First-principles data

Calculations on Pt3Ni3Co4 in Cmmm, orthorhombic with PET-OMat-S (machine-learned potential) yield a volume of 12 Å³ per atom.

With SevenNet-0 (machine-learned potential), we obtain for MgCaGe4O10 in Pmc2_1, orthorhombic a volume of 11 Å³ per atom.

Calculations on Sn2GaNiO6 in R3, rhombohedral with PET-OMat-S (machine-learned potential) yield a volume of 12 Å³ per atom.

Calculations on PtLa2Si in P2_1/m, monoclinic with PET-OMAD-S (machine-learned potential) yield a volume of 25 Å³ per atom.

Calculations on WZrBaN4 in P2_1/m, monoclinic with PET-OMAD-S (machine-learned potential) yield a volume of 17 Å³ per atom.

With r2SCAN, we obtain for MoBaO4 in P2_1/m, monoclinic a volume of 17 Å³ per atom. Experimentally, MoBaO4 (I41/a) has a volume of 16.67 Å³/atom (298 K, diffraction).

With r2SCAN, we obtain for NiZrGe half-Heusler a volume of 17 Å³ per atom.

Calculations on LuOBr in R-3m, rhombohedral with HSE06+D3 yield a volume of 20 Å³ per atom. When LuOBr (P4/nmm) is measured, the volume is 19.73 Å³/atom (293 K, diffraction).

With r2SCAN, we obtain for Cu2Ni in P-3m1, trigonal a volume of 11 Å³ per atom.

Calculations on Ru3Mo in P6_3/mmc, hexagonal with r2SCAN yield a volume of 14 Å³ per atom.

With r2SCAN, we obtain for Ag2ScY3 in P4/mmm, tetragonal a volume of 26 Å³ per atom.

Calculations on Bi3LiO4At2 in Amm2, orthorhombic with HSE06 yield a volume of 22 Å³ per atom.

With r2SCAN, we obtain for PdAu3Cu2Sn8 in Pm a volume of 22 Å³ per atom.

With r2SCAN, we obtain for CdLa3Mg2 in Amm2, orthorhombic a volume of 29 Å³ per atom.

Calculations on MgSnSi2O6 in C2/c with r2SCAN yield a volume of 13 Å³ per atom.

With SevenNet-l3i5 (machine-learned potential), we obtain for PtHfGe in P-62m, hexagonal a volume of 17 Å³ per atom.

With HSE06, we obtain for Li2SnF6 in P42/mnm a volume of 11 Å³ per atom.

Calculations on AgPd2IrO6 in R3, rhombohedral with r2SCAN yield a volume of 12 Å³ per atom.

With r2SCAN, we obtain for CsNa2Ag3P2 in C2/m a volume of 25 Å³ per atom.

Calculations on MoCrV5Ti in Immm, orthorhombic with PET-OMat-S (machine-learned potential) yield a volume of 14 Å³ per atom.

Calculations on Al2Pd6Pt5Ni3 in C2, monoclinic with SevenNet-l3i5 (machine-learned potential) yield a volume of 15 Å³ per atom.

With PBEsol, we obtain for PbNa2K2O4 in C2/m, monoclinic a volume of 17 Å³ per atom.

Calculations on Ni2PdCo in R3m, rhombohedral with PBEsol yield a volume of 12 Å³ per atom.

With PET-OMAD-S (machine-learned potential), we obtain for In3Rh2La3 in C2/m, monoclinic a volume of 25 Å³ per atom.